[DFT (PBEsol)] CaAuZn2Sn (I4mm) (remark: without LO-TO splitting): maximum zone-center phonon frequency (no LO-TO splitting) = 176 cm-1
[HSE06 hybrid DFT] Sc₂Co₄BCSi₂ (Amm2) (remark: without LO-TO splitting): maximum zone-center phonon frequency (no LO-TO splitting) = 548 cm-1
[r2SCAN+D3(BJ)] HfSn₂S₄Se₂ (Cm), (001) in-plane biaxial strain of -2.4% (remark: without LO-TO splitting): maximum zone-center phonon frequency (no LO-TO splitting) = 345 cm-1
[r2SCAN meta-GGA] Ga3AlP2As2 (Pmm2) (remark: without LO-TO splitting): maximum zone-center phonon frequency (no LO-TO splitting) = 428 cm-1
[DFT (PBEsol)] MgHe₂TiF₆ (Fm3̄m) (remark: without LO-TO splitting): maximum zone-center phonon frequency (no LO-TO splitting) = 661 cm-1
[r2SCAN meta-GGA] Mo₃Bi (Pm3̄n) (remark: without LO-TO splitting): maximum zone-center phonon frequency (no LO-TO splitting) = 212 cm-1
[DFT-LDA] KCaScF₆ (P6̄) (remark: without LO-TO splitting): maximum zone-center phonon frequency (no LO-TO splitting) = 459 cm-1
[r2SCAN meta-GGA] alpha′-Ag₃In (remark: without LO-TO splitting): maximum zone-center phonon frequency (no LO-TO splitting) = 147 cm-1
[r2SCAN+rVV10] TaGaSeCl4 (C2) (remark: without LO-TO splitting): maximum zone-center phonon frequency (no LO-TO splitting) = 363 cm-1
[r2SCAN meta-GGA] Lu₂Ti₂O₇ (C2/m) (remark: without LO-TO splitting): maximum zone-center phonon frequency (no LO-TO splitting) = 857 cm-1
[r2SCAN meta-GGA] W₂Nb (Cmcm), (100) in-plane biaxial strain of -1.2% (remark: without LO-TO splitting): maximum zone-center phonon frequency (no LO-TO splitting) = 269 cm-1
[HSE06 hybrid DFT] CsMgAgS2 (Cmme), +1.5% biaxial strain in the (010) plane (remark: without LO-TO splitting): maximum zone-center phonon frequency (no LO-TO splitting) = 373 cm-1
[PET-OMat-S (machine-learned potential)] MgNiCu (Imma) (remark: without LO-TO splitting): maximum zone-center phonon frequency (no LO-TO splitting) = 330 cm-1
[HSE06 hybrid DFT] LiSrZnF₆ (P312), (0001) in-plane biaxial strain of +1.5% (remark: without LO-TO splitting): maximum zone-center phonon frequency (no LO-TO splitting) = 444 cm-1
[DFT (PBEsol)] RbMg₄Sb₃ (P4/mmm), 4 GPa (remark: without LO-TO splitting): maximum zone-center phonon frequency (no LO-TO splitting) = 294 cm-1
[r2SCAN meta-GGA] Ta₂NbC₂Si (I4mm) (remark: without LO-TO splitting): maximum zone-center phonon frequency (no LO-TO splitting) = 653 cm-1
[BEEF-vdW] stannite-type Cu₂CdSnTe₄, ε_[001] = +1.6%, uniaxial (remark: without LO-TO splitting): maximum zone-center phonon frequency (no LO-TO splitting) = 171 cm-1 [observed: unstrained Cu2CdSnTe4 (I-42m): highest zone-centre phonon = 196 cm⁻¹ (powder, Raman)]
[DFT (PBEsol)] Ta₂Mo₃ (R3̄m) (remark: without LO-TO splitting): maximum zone-center phonon frequency (no LO-TO splitting) = 243 cm-1
[PET-OMat-S (machine-learned potential)] NiSiGe (F4̄3m) (remark: without LO-TO splitting): maximum zone-center phonon frequency (no LO-TO splitting) = 253 cm-1
[r2SCAN meta-GGA] Li₂CaI₄ (Cmmm) (remark: without LO-TO splitting): maximum zone-center phonon frequency (no LO-TO splitting) = 260 cm-1
[r2SCAN meta-GGA] ilmenite-type ZnSiO3 (R-3) (remark: without LO-TO splitting): maximum zone-center phonon frequency (no LO-TO splitting) = 794 cm-1
[r2SCAN meta-GGA] CdHg₅Se₂Te₄ (Cm) (remark: without LO-TO splitting): maximum zone-center phonon frequency (no LO-TO splitting) = 161 cm-1
[r2SCAN meta-GGA] wurtzite BeO (P63mc), at 6 GPa (remark: without LO-TO splitting): maximum zone-center phonon frequency (no LO-TO splitting) = 908 cm-1 [observed: BeO (bromellite, P63mc) at ambient pressure: highest zone-centre phonon = 1097 cm⁻¹ (Raman)]
[r2SCAN meta-GGA] CaIn₂PbBr₆ (R3), ε_[0001] = -3%, uniaxial (remark: without LO-TO splitting): maximum zone-center phonon frequency (no LO-TO splitting) = 184 cm-1